BaSiN₂ [Cmce]
functional: an estimate of Ce³⁺'s light (PBEsol ΔSCF and a learned potential's force constants, scaled to measurement)
estimated Ce³⁺ 5d→4f emission energy: 2.98 eV

Y2Nb2C3 [C2/m]
functional: r2SCAN meta-GGA
volume: 15.7 A^3/atom

fcc Ir, (111)-oriented surface
functional: r2SCAN meta-GGA
non-dissociative H₂O adsorption energy with the r2SCAN functional: -0.41 eV

Be₈Ge₈As₃P₁₂N [C2]
functional: r²SCANh
theoretical band gap E_g: 1.47 eV

Pd₄CdSi₂ [P4₂/mnm], (100)-oriented surface, slab: large
functional: r2SCAN meta-GGA
H adsorption energy (r2SCAN): -0.37 eV
r2SCAN-calculated adsorption energy E_ads for CO: -1.223 eV
difference in adsorption energy (H minus CO) at the r2SCAN level: 0.85 eV

Zr₂TiO₆ [P4₂/mnm], iridium substitutional on titanium
functional: the study of a defect (r²SCAN, against HSE06's band edges)
defect formation energy E_f (E_F at midgap, most favorable chemical potentials): 1.03 eV

Au [Fm-3m]
functional: r2SCAN meta-GGA
shear modulus: 19 GPa
modulus of elasticity in tension: 53 GPa
experimental value: shear modulus = 27.5 GPa, Young's modulus = 78 GPa (293 K)

Li₂NbOF₅ [Cm]
functional: r²SCAN+rVV10
net magnetic moment μ: 0.00 μ_B/atom

Ca₇BeGe₁₆O₄₀ [Cm]
functional: r²SCANh
volume: 10.7 A^3/atom

VCoOs [P6₃/mmc]
functional: r2SCAN meta-GGA
shear modulus: 141 GPa
modulus of elasticity in tension: 361 GPa

LuCuS₂ [P3m1], (11-20)-oriented surface
functional: r2SCAN meta-GGA
surface energy: 0.81 J m⁻²

ZrTa₂B₄ [Immm], (107)-oriented surface
functional: r2SCAN meta-GGA
work function φ: 4.46 eV